lithium phosphide Li3P (Pm-3n) / vdW-DF3-opt1 / volume per atom: 13.2 A^3/atom [experiment: Li3P (P63/mmc): volume 14.63 Å³/atom (167 K, diffraction)]